Simulation summary

NiSnBi2 (P3m1, trigonal) by DFT (PBEsol) => calculated band-gap energy 0.00 eV
Y3TiO (Pm-3m, cubic) by DFT (r2SCAN) => calculated band-gap energy 0.00 eV
SnGeSe4 (P2221, orthorhombic), 4 + 4 superlattice by GW (G0W0@r2SCAN) => calculated band-gap energy 2.62 eV
ZrSnS2TeSe (Cc, monoclinic), 1 + 1 superlattice by DFT (PBEsol) => calculated band-gap energy 0.00 eV
ZrMnCoSn (F-43m) by rev-vdW-DF2 (remark: doubtful: the cells may be in different spin or electronic states, so their differences needn't come from the stated change) => calculated band-gap energy 0.00 eV
InSn (P-6m2, hexagonal), 1 + 1 superlattice by hybrid DFT (HSE06) => calculated band-gap energy 0.00 eV; vs measured: InSn (phase not stated): band gap 0 eV (a metal, no gap)
Al2SeSBr2 (Pm, monoclinic) by r2SCAN+D3(BJ) => calculated band-gap energy 3.06 eV
chalcopyrite MgGeAs2 by hybrid DFT (HSE06) => calculated band-gap energy 1.54 eV
MgZnC (P4/nmm, tetragonal), 1 + 1 superlattice by hybrid DFT (HSE06) => calculated band-gap energy 1.52 eV
In2SeS (P4/nmm), 4 + 4 superlattice by DFT (PBEsol) => calculated band-gap energy 0.00 eV
Cs2BiSbS4 (R3m, rhombohedral), 2 + 2 superlattice by hybrid DFT (HSE06) => calculated band-gap energy 1.11 eV
LaLuK2F8 (P4/mmm, tetragonal), 1 + 1 superlattice by HSE03 => calculated band-gap energy 8.28 eV
CdHgSe2 (R-3m, rhombohedral) by hybrid DFT (HSE06) => calculated band-gap energy 0.00 eV
MnSeS (P-3m1, trigonal), 2 + 2 superlattice by rev-vdW-DF2 => calculated band-gap energy 0.00 eV
GaSe, two-dimensional structure, two layers, parallel, Se over Se by PBEsol+D3(BJ) => calculated band-gap energy 1.53 eV
ZrHf2Se (Cmcm) by DFT (r2SCAN) => calculated band-gap energy 0.00 eV
ZrPdPtSiGe (C222, orthorhombic), 1 + 1 superlattice by DFT (PBEsol) => calculated band-gap energy 0.00 eV
BaHOBr (P63mc, hexagonal) by hybrid DFT (HSE06) => calculated band-gap energy 5.83 eV
Janus SnSeS, 1 + 1 superlattice by HSE06+D3 => calculated band-gap energy 1.74 eV; vs measured: SnSeS (alloy, P-3m1): band gap 1.59 eV (nanostructure, diffuse reflectance)
LaOH (F-43m, cubic) by PBE0 => calculated band-gap energy 5.56 eV
In2Ga2AsPSb2 (P2, monoclinic), 2 + 2 superlattice by DFT (r2SCAN) => calculated band-gap energy 0.00 eV
Mg4Ru2CuAg (P4/mmm), 1 + 1 superlattice by DFT (r2SCAN) => calculated band-gap energy 0.00 eV
Sr3Pb3Sn2O2 (R-3m), 2 + 2 superlattice by mTASK => calculated band-gap energy 0.00 eV
Nb6TeS (F4132), 2 + 2 superlattice by DFT (r2SCAN) => calculated band-gap energy 0.00 eV
SrAgAu4 (P-6m2, hexagonal) by DFT (LDA) => calculated band-gap energy 0.00 eV
BaAuGa (Pnma, orthorhombic) by DFT (PBEsol) => calculated band-gap energy 0.00 eV
SrCaVO3 (P2/m, monoclinic), 1 + 1 superlattice by HSE12s (remark: not the ground state) => calculated band-gap energy 2.26 eV
NbIrCo2 (Ama2, orthorhombic) by PBEsol+DMFT => calculated band-gap energy 0.00 eV
NpAlGa (P6/mmm, hexagonal), 1 + 1 superlattice by DFT (LDA) => calculated band-gap energy 0.00 eV
SnZnS2, two-dimensional structure, two layers, turned 180°, S over S by DFT (r2SCAN) => calculated band-gap energy 0.00 eV
ZnGa2Se4 (P-42m, tetragonal) by hybrid DFT (HSE06) => calculated band-gap energy 2.18 eV; vs measured: ZnGa2Se4 (phase not stated): band gap 2.2 eV (298 K, approximate; structure uncertain)
CsRbCaMgSb2 (Pm, monoclinic), 2 + 2 superlattice by hybrid DFT (HSE06) => calculated band-gap energy 1.74 eV